Within PBEsol, anatase-type ZrO2 [I4_1/amd] (under biaxial strain of -1% in the (110) plane) is found to have an electron effective mass m* of 0.60 m₀.
Ni2Ge [P63/mmc] was studied in LDA, where its atomic volume equals 11 Å³/atom.
Al2AsP [R3m] (+0.5% biaxial strain in the (11-20) plane) was studied in PBE0, where its calculated E_gap equals 2.6 eV.
Within PBE, ordered ZrGe0.5Si0.5O4 [I-4] (remark: doubtful) is found to have a directionally averaged hole effective mass (harmonic mean) of 1.581 m₀.
Within r²SCAN+rVV10, Cr3Mn3Zn2C2 (chromium manganese zinc carbide) [P-4m2] (under biaxial strain of -0.75% in the (110) plane) is found to have a density of electronic states g(E) within roughly 0.2 eV on either side of the Fermi level of 0.494 states/eV per atom, a spin polarization near EF of 14.20 % and a largest single-site spin moment (m_max) of 2.680 μ_B.
Within PET-OMat-S (machine-learned potential), MgY2O4 [I4/mmm] is found to have an atomic volume of 12 Å³/atom.
intermetallic Sr5Bi3 [P6_3/mcm] was studied in r²SCAN, where its density of electronic states g(E) within roughly 0.4 eV on either side of the Fermi level equals 0.272 states/eV per atom.
Within WC, Ge2Al2Se5 [P-3m1] (remark: doubtful: it includes the strain energy of another functional's geometry) is found to have an enthalpy of formation of -0.5 eV per atom.
InF3 (indium fluoride) [R-3c] (pressurized to 15 GPa) was studied in r²SCAN (remark: without LO-TO splitting), where its highest Γ-point phonon frequency equals 633 cm^-1.
Na2La2Ti3O10 [I4/mmm] (+1.5% biaxial strain in the (001) plane) was studied in PET-OMAD-S (machine-learned potential), where its atomic volume equals 13 Å³/atom. Measurements on unstrained Na2La2Ti3O10 (I4/mmm) find a volume of 12.36 Å³/atom (diffraction).
PbSi5C3Ge3 [P3m1] was studied in GFN1-xTB (tight binding), where its lowest Γ-point phonon frequency excluding acoustic modes (imaginary reported as negative) equals 37.14 cm^-1.
ordered In0.5Al0.5Sb [R3m] (+2.25% shear, axes [11-20] and [0001]) was studied in PET-OMat-S (machine-learned potential), where its lowest Γ-point phonon frequency excluding acoustic modes (imaginary reported as negative) equals 35.71 cm^-1.
Within BLYP, Al3BN4 [Pm] is found to have a calculated E_gap of 4.5 eV.
Within LDA, ZnIn2S4 [Fd-3m] (-0.8% uniaxial strain along [111]) is found to have a unit cell dimension a of 10.48 Å, a ρ of 4.882 g/cm³, a mean nearest-neighbour distance of 2.404 Å, a smallest first-neighbour distance of sulfur of 2.326 Å, a longest S–neighbour distance in the first coordination sphere of 2.585 Å and a mean ε_trans of 0.222 %. Experiment gives ZnIn2S4 (spinel, Fd-3m) a density of 4.74 g/cm³ (prepared at 40 kbar and 670 K, quenched). Experiment gives unstrained ZnIn2S4 (Fd-3m) a = 10.59 Å (diffraction).
Ni2InSb [Pmn21] (+0.75% uniaxial strain along [010]) was studied in WC, where its density of electronic states g(E) within roughly 0.2 eV on either side of the Fermi level equals 0.397 states/eV per atom.
Al3P2Sb [P3m1] (in the Ga3P2Sb lattice) was studied in PBE, where its lowest Γ-point phonon frequency excluding acoustic modes (imaginary reported as negative) equals 62.70 cm^-1.
Within PET-OMat-S (machine-learned potential), Pd6Ge2Si [P-6] is found to have a single-crystal elastic constant C44 of 70.41 GPa, a Voigt-Reuss-Hill Poisson ratio ν_VRH of 0.371, a polycrystalline longitudinal sound velocity of 4.558 km/s, an aggregate shear-wave velocity VS of 2.062 km/s and a Debye temperature (elastic) of 279.8 K.
Within PBE, ordered AlAs0.5Sb0.5 [R3m] (uniaxially strained by +3% along [11-20]) is found to have a lowest Γ-point phonon frequency excluding acoustic modes (imaginary reported as negative) of 58.64 cm^-1.
LaYScBiO6 [Pm] was studied in LDA (remark: doubtful: it includes the strain energy of another functional's geometry), where its enthalpy of formation equals -3.0 eV per atom.
BiTe (bismuth telluride) [Fm-3m] (ε_biax = +1.5% in the (110) plane, all other strains zero) was studied in PBE, where its mean nearest-neighbour distance equals 3.277 Å, its smallest first-neighbour distance of bismuth equals 3.277 Å and its longest Bi–neighbour distance in the first coordination sphere equals 3.301 Å.
ordered CsAuI1.5Cl1.5 [Fmm2] (uniaxial [001] strain of +2.4%, laterally clamped) was studied in PBE, where its calculated E_gap equals 0.6 eV.
Within PBE, intermetallic RuCo5 [P-3m1] (ε_biax = -3.6% in the (0001) plane, all other strains zero) is found to have a mean nearest-neighbour distance of 2.438 Å, a smallest first-neighbour distance of ruthenium of 2.475 Å and a longest Ru–neighbour distance in the first coordination sphere of 2.657 Å.
Within PET-OMAD-S (machine-learned potential), Hf2Zr3NbN6 (hafnium zirconium niobium nitride) [P3m1] (remark: without LO-TO splitting) is found to have a highest Γ-point phonon frequency of 637 cm^-1.
SiO2 [Ima2] (-1% biaxial strain in the (001) plane) was studied in PBEsol (remark: doubtful), where its directionally averaged hole effective mass (harmonic mean) equals 3.687 m₀.